DFT results

Task: estimate the G0W0 with spin-orbit coupling result for Sr2ZnN2 (I4/mmm, No. 139).
Answer: theoretical Eg 1.95 eV

Q: What does HSE06 give for Cu2CdGeTe2Se2 (C2, No. 5)?
A: The theoretical Eg is 0.75 eV.

Task: estimate the HSE06 result for AgCuZnSiTe4 (I-4).
Answer: theoretical Eg 1.60 eV

Q: What does DD-r²SCANH with spin-orbit coupling give for defect chalcopyrite ZnGa2Se4?
A: The theoretical Eg is 2.78 eV.
Experimentally, ZnGa2Se4 (I-4) has a band gap of 2.47 eV (powder, 295 K, diffuse reflectance).

Q: What does HSE06 give for Li2SnS3 (Cc, No. 9)?
A: The theoretical Eg is 2.94 eV.
In experiments on Li2SnS3 (C2/c), the band gap is 2.38 eV.

Task: estimate the HSE06 result for CdZnS2 (P-4m2, No. 115).
Answer: theoretical Eg 2.52 eV

Q: What does HSE06 give for Ba2Hf7O16 (R-3, No. 148)?
A: The theoretical Eg is 5.71 eV.

Q: What does HSE06 give for MgHgSn2As4 (I-4, No. 82)?
A: The theoretical Eg is 0.46 eV.